According to PBE, AlInPSb (No. 160) (remark: doubtful: the gap is so narrow that the bands may be crossed or inverted) has a calculated E_g (direct) of 0.099 eV.
According to LDA, a nanosheet of HfSTe (No. 156) (3 layers thick) has an energy of cleavage of 0.22 J/m2.
According to PBE, the CuAuTi₂(110) surface (No. 99) (t_film = 4.5 Å) (remark: doubtful: it includes the strain energy of another functional's geometry) has a specific surface energy of 1.59 J/m2.
At the r2SCAN level, WS₂ (No. 194) (remark: doubtful: it includes the strain energy of another functional's geometry) shows a formation energy of -0.93 eV/atom. Experiment gives WS2 (P63/mmc) a formation enthalpy of -62 kcal/mol (298 K).
According to PBE, Sn₂CuAu (No. 164) has a length of lattice vector a of 4.303 angstrom, a cell length c of 5.347 angstrom, a calculated density of 9.643 g/cm3, a mean nearest-neighbour distance of 2.720 angstrom and a minimum atomic pair distance r_min of 2.673 angstrom. As measured, it has a = 4.26, c = 5.269 Å (single crystal, X-ray diffraction).
At the HSE06@PBE level, a sheet of Ge2BiSb3Te8 (Pm) (1 layer) shows a calculated band gap E_g of 0.68 eV.
According to PBEsol, the TiSi₃C₄(112̄0) surface (No. 156) (t_film = 6.3 Å) has an ionization potential of 5.02 eV.
According to PBEsol, Hf2SnSiO8 (Pm) has a calculated density of 7.791 g/cm3, a mean nearest-neighbour distance of 1.947 angstrom, a length of lattice vector a of 4.636 angstrom, a unit-cell parameter b of 3.106 angstrom, a cell length c of 9.352 angstrom and a conventional unit cell angle β of 91.15 degrees.
At the HSE06@PBE level, substitutional Ge on the Bi site (Ge_Bi) (site 3 of 3) in AlBi₃O₆ (No. 146) (substituted fraction x = 1/9) shows a calculated largest E_g near the Fermi energy of 2.173 eV, a calculated HOMO-LUMO gap of 1.207 eV, a total spin moment per cell of 1 μ_B and a maximum local spin moment of 0.188 μ_B.
At the PBEsol level, substitutional vanadium on the W site in ordered W₀.₅Mo₀.₅O₃ (No. 99) (substituted fraction x = 1/4) (remark: doubtful) shows a total spin moment per cell of 0.106 μ_B and a maximum local spin moment of 0.008 μ_B.
According to LDA, a nanosheet of Janus PtSSe (1 monolayer) (remark: doubtful) has a CBM depth below vacuum of 4.09 eV.
At the r²SCAN+rVV10 level, BaAlGe (P-6m2) shows an electronic density of states near the Fermi level (within about 0.4 eV) of 0.486 states/eV per atom.
At the PBE+D3(BJ) level, ZrSSe (No. 156) shows a length of lattice vector a of 3.686 angstrom, a cell length c of 5.886 angstrom, a calculated density of 4.848 g/cm3, a mean nearest-neighbour distance of 2.598 angstrom and a mean layer spacing of 5.886 angstrom.
At the r²SCANh level, ordered MoS₁.₇₅Te₀.₂₅ (No. 6) shows a calculated largest E_g near the Fermi energy of 1.179 eV and a calculated HOMO-LUMO gap of 1.179 eV.
According to PBEsol+D3(BJ), the (010) surface of In2GaAs2Sb (Imm2) (19.6 Å film) (remark: doubtful: it includes the strain energy of another functional's geometry) has a specific surface energy of 0.80 J/m2.
According to PET-OMat-S (machine-learned potential), Ni₂Fe (No. 10) has a compression modulus of 166 GPa.
According to PBE, the (11-20) surface of A-type Y2O3 (P-3m1) (7.3 Å film) has a specific surface energy of 1.34 J/m2. As measured, Y2O3 (cubic, Ia-3) has a mean surface energy of 1.66 J/m² (surface enthalpy).
According to PBEsol, the ThCr2Si2-type Rh₂BaAs₂(101) surface (t_film = 11.5 Å) has a vacuum work function of 4.13 eV.
At the r²SCAN+SOC level, substitutional Ga on the In site (Ga_In) in InY₃N₄ (No. 139) (substituted fraction x = 1/4) (remark: doubtful: it includes the strain energy of another functional's geometry) shows a substitution energy E_sub of 0.37 eV.
At the PBE level, the delafossite AlAgO₂(112̄0) surface (No. 166) (t_film = 8.7 Å) shows an ionization potential of 5.25 eV.
According to rVV10, substitutional As on the Se site (As_Se) (site 1 of 6) in NbTaPdSe₆ (No. 8) (substituted fraction x = 1/30) has an electronic density of states near the Fermi level (within about 0.4 eV) of 0.263 states/eV per atom.
According to r2SCAN, tetragonal SnSrO₃ (No. 140) has a calculated band gap E_g of 2.51 eV. In the lab, SnSrO3 (Pnma) shows a band gap of 4.1 eV.
At the PBE level, the (11-20) surface of AuInSeTe (R3m) (9.1 Å film) shows an ionization potential of 5.20 eV.
At the revPBE level, the SnAgLi₂(110) surface (No. 225) (t_film = 4.5 Å) shows a vacuum work function of 3.28 eV.
According to r2SCAN, Cr3Si-type PtNb₃ has an electronic density of states near the Fermi level (within about 0.4 eV) of 1.063 states/eV per atom.
At the LAK level, substitutional Tl on the Pb site (Tl_Pb) (site 3 of 3) in Pb₃MgO₄ (No. 99) (substituted fraction x = 1/12) (remark: doubtful: it includes the strain energy of another functional's geometry) shows a substitution energy E_sub of 1.94 eV.
According to LDA, the PdPtSi₂(010) surface (No. 26) (t_film = 12.2 Å) has an electronic density of states near the Fermi level (within about 0.2 eV) of 0.446 states/eV per atom.
At the optB88-vdW level, Pt₆GeSi₂ (No. 174) shows an electronic density of states near the Fermi level (within about 0.4 eV) of 0.240 states/eV per atom.
At the PBEsol level, Sn₄S₅Te₂Se (No. 8) shows an electronic density of states near the Fermi level (within about 0.4 eV) of 0.187 states/eV per atom.
According to vdW-DF-cx, a neutral Pd vacancy in K2PdCl4 (P4/mmm) (under +0.75% of biaxial strain in the (001) plane, 28-atom cell, from the pure elements) has a defect formation energy of 3.39 eV.
At the r2SCAN level, the Nb₂TaN₃(101̄0) surface (No. 155) (t_film = 5.9 Å) shows a vacuum work function of 4.15 eV.
According to LDA, a neutral N monovacancy (V_N) in BN (No. 36) (+1% biaxial (112̄0) strain, 32-atom supercell, N-rich conditions) (remark: doubtful: it includes the strain energy of another functional's geometry) has a defect formation energy of 8.63 eV.